First-principles data

HSE06 predicts that Sr$_{6}$ZrO$_{8}$ (Fm$\bar{3}$m) has a calculated smallest direct gap of 5.315 eV.
HSE06 gives Cu$_{2}$ZnSiS$_{2}$Se$_{2}$ (Fmm2) (at a pressure of 4 GPa) a calculated smallest direct gap of 2.165 eV.
CAM-B3LYP predicts that K$_{2}$PtSe$_{2}$ (Immm) has a calculated smallest direct gap of 5.635 eV.
mBJ gives InGa3As4 (Pmm2) a calculated smallest direct gap of 1.121 eV. As measured, In0.25Ga0.75As (alloy, F-43m) has a band gap of 1.18 eV (film, strained on GaAs, optical measurement).
HSE06 gives Cs2LiSbCl6 (Fm-3m) a calculated smallest direct gap of 4.151 eV.
DSH gives Sr2In2O5 (I-42m) (on the lattice of Ba2In2O5) a calculated smallest direct gap of 4.181 eV.
r2SCAN0 predicts that Cs$_{2}$Li$_{4}$Br$_{5}$Cl (I$\bar{4}$2m) (at a pressure of 1 GPa) has a calculated smallest direct gap of 7.129 eV.
HISS+SOC gives ordered In$_{0.4}$Ga$_{0.6}$As (I$\bar{4}$m2) a calculated smallest direct gap of 0.964 eV. In the lab, In0.4Ga0.6As (alloy, F-43m) shows a band gap of 0.9 eV (polycrystal, direct, n-type, extrapolated to 0 K, optical absorption).
r2SCAN+D3(BJ) gives thiophosphoryl fluoride (Pmn2$_{1}$) (at a pressure of 0.5 GPa) a calculated smallest direct gap of 5.290 eV.
r²SCAN gives GaAl2N3 (P63mc) (+0.5% biaxial strain in the (0001) plane) a calculated smallest direct gap of 3.730 eV. When GaAl2N3 (alloy, P63mc) is measured, the band gap is 4.87 eV (film, optical transmittance and reflectance).
HSE06+D3 gives SbSBr (C2/m) a calculated smallest direct gap of 2.329 eV. Experiment gives SbSBr (Pnma) a band gap of 2.2 eV.
LDA predicts that Na$_{3}$HF$_{2}$ (Immm) (+1.6% [001] uniaxial strain, lateral dimensions fixed) has a calculated smallest direct gap of 5.198 eV.
PBEsol+SOC gives KP3 (I4/mcm) (on the lattice of RbP3) a calculated smallest direct gap of 1.395 eV.
HSE06 predicts that RbAgZnO$_{2}$ (I4mm) (fixed RbKZnO$_{2}$ cell) has a calculated smallest direct gap of 1.665 eV.
GW (G0W0 from HSE06) predicts that AgAlSe2 (P3m1) (+1.5% uniaxial strain along [1-100], other dimensions held) has a calculated smallest direct gap of 2.296 eV. In the lab, unstrained AgAlSe2 (I-42d) shows a band gap of 2.55 eV.
RS-DDH predicts that LiAlSiO4 (I-4) has a calculated smallest direct gap of 9.601 eV.
PBEsol+D3(BJ) predicts that Rb$_{2}$HgGeSe$_{4}$ (I$\bar{4}$2m) (ε$_{biax}$ = -1% in the (100) plane) has a calculated smallest direct gap of 1.518 eV.
HSE06 predicts that In$_{2}$AlAsSb$_{2}$ (P3m1) has a calculated smallest direct gap of 0.170 eV.
DD-RSH-CAM predicts that Na$_{2}$SnTeO$_{6}$ (R3) (+2% [0001] uniaxial strain, lateral dimensions fixed) has a calculated smallest direct gap of 6.619 eV.
AM05 predicts that ordered LiCl$_{0.5}$I$_{0.5}$ (I$\bar{4}$2d) (+3% (001) biaxial strain, out-of-plane dimension fixed) has a calculated smallest direct gap of 4.361 eV.
rev-vdW-DF2 gives thallium chloride (Cmcm) a calculated smallest direct gap of 2.290 eV. As measured, TlCl (CsCl structure, Pm-3m) has a smallest direct gap of 3.41 eV (4.2 K, X6+ to X6-).
DD-r2SCANH+SOC gives MgZnSnO$_{4}$ (Imma) a calculated smallest direct gap of 5.266 eV.
M06-SX gives ordered Cd$_{0.5}$Hg$_{0.25}$Zn$_{0.25}$Se$_{0.75}$S$_{0.25}$ (Pmm2) (+2.4% (001) biaxial strain, out-of-plane dimension fixed) a calculated smallest direct gap of 1.191 eV.
HSE06 predicts that high-pressure clinoenstatite (MgSiO3) (C2/c) (-1.5% biaxial strain in the (001) plane) has a calculated smallest direct gap of 6.849 eV, an energy relative to the unstrained cell of 3.188 meV/atom and a mean in-plane stress, positive in tension of -3.481 GPa. In the lab, unstrained MgSiO3 (enstatite, Pbca) shows a band gap of 8.8 eV (300 K, normal-incidence specular reflectance).
TPSSh predicts that RbKAu2SeS (Amm2) (-1% biaxial strain in the (001) plane) has a calculated smallest direct gap of 2.889 eV.
HSE06 predicts that Li$_{2}$CdBr$_{4}$ (P$\bar{4}$2m) has a calculated smallest direct gap of 4.468 eV.
M05-2X gives AgRhO$_{2}$ (P6$_{3}$/mmc) a calculated smallest direct gap of 6.059 eV.
DD-PBE0 gives Zn2SiO4-III (Pnma) (+1% biaxial strain in the (010) plane, other dimensions held) a calculated smallest direct gap of 6.277 eV. In experiments on unstrained Zn2SiO4 (willemite, R-3), the band gap is 5.4 eV.
DD-r2SCANH predicts that AgMgCuSe$_{2}$ (P2/c) has a calculated smallest direct gap of 2.924 eV.
GFN1-xTB (tight binding) gives AgI3 (R-3m) a calculated smallest direct gap of 0.916 eV.
HISS gives MgZn3SeTe2S (Pm) a calculated smallest direct gap of 1.670 eV and a hole mass (harmonic mean over directions) of 0.328 m_e.
HSE06 gives ordered Ge$_{0.375}$Si$_{0.625}$ (R3m) a calculated smallest direct gap of 1.655 eV.